{"compound": "trigonal Ca₂PF", "space_group": "P-3m1", "method": "DFT-r2SCAN", "remark": "doubtful", "harmonic mean of the directional hole effective masses [mₑ]": 0.564}
{"compound": "cubic Mg₂Si", "space_group": "Fm-3m", "method": "DFT (LDA)", "calculated E_gap [eV]": 0.2, "observed": "band gap = 0.77 eV (extrapolated to 0 K)"}
{"compound": "In2GeSiO7", "space_group": "Cm", "method": "revPBE", "calculated E_gap [eV]": 2.7}
{"compound": "tetragonal Nb₄N₅", "space_group": "I4/m", "method": "DFT-PBE", "calculated E_gap [eV]": 0.0}
{"compound": "orthorhombic Al₂Ru₄NbTi", "space_group": "Pmm2", "method": "PET-OMat-S (machine-learned potential)", "remark": "without LO-TO splitting", "ω_max(Γ) [cm^-1]": 354}
{"compound": "HfNbGe2O8", "space_group": "P-4m2", "system": "at 4.5 GPa", "method": "MACE-MPA-0 (machine-learned potential)", "average volume per atom [Å³ per atom]": 10}
{"compound": "hexagonal ReTaSe₄", "space_group": "P-6m2", "method": "DFT-r2SCAN", "density of states N(E) averaged over approximately E_F ± 0.2 eV [states/eV per atom]": 0.718}
{"compound": "trigonal NiMn₂O₃", "space_group": "P-3m1", "system": "-0.8% [0001] uniaxial strain", "method": "DFT-PBEsol", "remark": "doubtful", "lattice parameter along the a axis [Å]": 3.076, "length of lattice vector c [Å]": 7.060, "crystallographic density D_x [g/cc]": 6.215, "mean nearest-neighbour (NN) spacing [Å]": 2.103, "d_min(O–first shell) [Å]": 2.075, "longest O–X distance (X = first-shell neighbor) [Å]": 2.187}